DFT results

1. bond scission in a free Fe(NO) molecule yielding Fe and NO: CCSD(T)//ωB97X-D3(BJ) (remark: not checked against measurements; a ground state's spin is unsure) BDE(0 K) 0.84 eV
2. gamma titanium monoaluminide: rev-vdW-DF2 in VASP heat of formation -0.41 eV atom⁻¹ [lab value: formation enthalpy = -72.7 kJ/mol]
3. titanium-doped phosphorene, titanium on the phosphorus site, free-standing monolayer: r2SCAN+rVV10 (remark: such values missed their lab check) trap level E_t − E_v (0/-) 1.16 eV, trap depth E_c − E_t (0/-) -0.13 eV, defect level ε(0/-1) with respect to the vacuum level -4.03 eV
4. anatase-phase TiO2 in which 1 Ga and 1 P replace Ti atoms in a cell of 16 formula units, most stable arrangement identified, P1 cell fully relaxed at 0 GPa: HSE06 on r2SCAN+rVV10 geometries (remark: not checked against measurements) calculated band gap 3.66 eV
5. Pca2₁ ZrO2 with 6.25% Ti on the cation sites, (111) film, -1% biaxial strain, one Zr30Ti2O64 SQS: r2SCAN+rVV10 Born effective charge Z* of Ti (average) 5.26 e, Born effective charge Z* of Zr (average) 5.40 e, Born effective charge Z* of O (average) -2.69 e
6. initially clean Al(110) after adsorption of 8.9 Cl atoms per nm², removal of one surface atom as AlCl2(g), 0.90 nm^2 surface supercell: r2SCAN+rVV10 (remark: not checked against measurements; a rebuilt layer, which a real surface needn't reach; an upper bound) lowest-energy removal cost among the sites examined, any ligands taken off the surface 3.02 eV
7. amorphous HfO2 with 6.7 OH per nm², reaction O-H* + HfCp(NMe2)3 → O-Hf(C5H5)(NMe2)2* + HNMe2 (HfCp(NMe2)3 = (cyclopentadienyl)tris(dimethylamido)hafnium) at a full inhibitor layer of butylphosphonic acid (bound by BuPO3H2 + OH* → PC4H10O3* + H2O; 3.3 per nm²), 1.19 nm² cell, gas at 10 Pa: transition-state theory on r2SCAN+rVV10 (remark: not checked against measurements; from a constrained structure, not a true saddle; one patch of a glass that a learned potential made; the final products' energy is unknown; with estimated vibrations) log10(r_net / s⁻¹) per site at 150 °C, competing reactions neglected -54.4, log10(r_net / s⁻¹) per site at 250 °C, competing reactions neglected -45.4, log10(r_net / s⁻¹) per site at 350 °C, competing reactions neglected -39.2
8. CH3C* dissociation to CH2C* + H* at the (211) surface of iridium: RPBE//rev-vdW-DF2 E_TS − E_IS, with the adsorbed reactant as initial state 0.71 eV
9. Cl occupying the oxygen site in amorphous 2:1:1 In-Ga-Zn oxide, in place of an O atom that had three In nearest neighbors at 2.02, 2.06 and 2.12 Å: DFT-HSE06 (remark: a learned potential made the glass; not checked against measurements; one site in one model) O vacancy filling energy relative to ½Cl2 (q = 0 empty, q = +1 filled, E_F at the CBM, negative if exothermic) -0.66 eV, O vacancy filling energy relative to ½Cl2 (q = +2 empty, q = +1 filled, E_F at the CBM, negative if exothermic) -1.17 eV
10. AlH(CH3)2Cl* + Ti(CH3)Cl2* -> Al(CH3)2Cl* + TiH(CH3)Cl2* on Al-terminated Al3Ti (110): harmonic transition-state theory on RPBE//rev-vdW-DF2 (remark: the program warned about an electronic state; only an estimate, as no saddle converged) log10(k_f/s⁻¹) at 200 °C, per site at unit coverages -0.8, log10(k_f/s⁻¹) at 300 °C, per site at unit coverages 1.5, log10(k_f/s⁻¹) at 400 °C, per site at unit coverages 3.1
11. the reaction CH3O* → CH3* + O* on N-terminated ε-TaN(10-11): rev-vdW-DF2 carbon-oxygen distance in the activated complex (bond being broken) 1.88 angstrom, imaginary frequency of the transition state (magnitude, rigid slab) 624 cm-1, net Bader charge of the adsorbate at the transition state -0.91 e, zero-point energy contribution to the forward activation barrier -0.12 eV
12. gas-phase oxidative addition Mo(CH2CHCH2)Cp(CO) + NH3 → MoH(CH2CHCH2)(NH2)Cp(CO): PBE0-D3(BJ)//ωB97X-D3(BJ) (remark: the same calculation in ωB97M-V missed its lab check on transition metals' reaction enthalpies) Δ_rH(298 K) -10.2 kJ/mol